Task: estimate the r2SCAN result for In2Sc4O9 (P-3c1).
Answer: shear modulus 79 GPa and Young's modulus 208 GPa

Q: What does r2SCAN give for PbBeGeO4 (Cm)?
A: The volume per atom is 13.5 A^3/atom.

Task: estimate the r2SCAN result for SnIn2ZnO6 (R3).
Answer: lattice thermal conductivity along the most conductive direction at room temperature (BTE, r2SCAN) 7.03 W/mK

Task: estimate the r2SCAN result for the (100) face of Sc3NSe3 (Pnma).
Answer: IP 5.53 eV

Task: estimate the r2SCAN+rVV10 result for AlIn3As4 (P-43m).
Answer: K0 64 GPa

Experimentally, Pb2Y (Cmcm) has a volume of 27.77 Å³/atom (diffraction).
Q: What does r2SCAN give for Pb2Y (I41/amd)?
A: The volume per atom is 28.4 A^3/atom.

Q: What does r2SCAN+U give for Al3Fe5Ca8O20 (P1)?
A: The shear modulus is 72 GPa and the Young's modulus is 184 GPa.

Task: estimate the Boltzmann equation in r2SCAN, with Pr's mass set to 209 result for PrAsO4 (praseodymium(III) arsenate) (I41/amd) (temperature: 300, mass of: Pr, mass: 209.0).
Answer: off-diagonal share of the phonon thermal conductivity at room temperature from r2SCAN Boltzmann transport with one atomic species assigned a different mass 2.00 %, 4-phonon to total scattering rate ratio τ_4ph⁻¹/τ_tot⁻¹ for heat-carrying modes with one element's mass rescaled (phonon BTE, r2SCAN, 300 K) 6.0 %, phonon mean free path at 50% cumulative lattice thermal conductivity at room temperature (BTE, r2SCAN, one element's mass changed) 59.7 nm, κL along a at room temperature (BTE, r2SCAN, one element's mass modified) 9.50 W/mK, b-direction κph at room temperature from the Peierls–Boltzmann equation at the r²SCAN level, with one element assigned a different atomic mass 9.50 W/mK and c-axis lattice thermal conductivity at room temperature from the Boltzmann transport equation in r2SCAN with the atomic mass of one element altered 12.49 W/mK

Q: What does r2SCAN give for Mn3Tm2Ge5 (P4/mnc) (remark: 4f moments left out)?
A: The net magnetization is 0.28 μB per atom.

Task: estimate the r2SCAN+rVV10 result for Mo5V6Ti (Cmmm) (remark: the magnetic order is undecided).
Answer: maximum atomic magnetic moment μ_max 0.37 μ_B, μ_0M_s 0.10 T, unsigned degree of spin polarisation at EF 11 % and ferromagnetic stabilization energy relative to the lowest competing magnetic order 3 meV per magnetic atom

Q: What does Boltzmann equation in r2SCAN give for GaBa3O5 (I4/mcm)?
A: The average relative linewidth ⟨Γ/ω⟩ at room temperature from the r2SCAN phonon Boltzmann equation is 10.47 %.

Q: What does r2SCAN+rVV10, for the best-conducting or the mean polarisation give for La4Sb2Te (I4/mmm) (remark: above a zero of ε1 at 1.37 eV that is too damped to count)?
A: The lowest plasmon energy (best-conducting or mean polarization) is 11.76 eV.

Q: What does r2SCAN+U give for NiMgLa2O6 (R-3)?
A: The shear modulus is 76 GPa and the Young's modulus is 199 GPa.

Task: estimate the PBEsol result for Er2Rh3Si (R-3m).
Answer: calculated density 11.26 g/cc, ΔE vs. competing phases -9 meV/atom and density of states at the Fermi energy 0.53 per eV per atom

Q: What does Meep, on r2SCAN give for Zn17Y2 (R-3m)?
A: The extinction ratio of the wire-grid polariser at a wavelength of 248 nm is 22.3 dB and the wire-grid transmission for the passed polarisation at 248 nm is 57 %.

Measurements on Ir3Si (I4/mcm) find a formation enthalpy of -36.7 kcal/mol (298 K).
Q: What does r2SCAN give for Ir3Si (I4/mcm)?
A: The E_form is -0.40 eV atom⁻¹.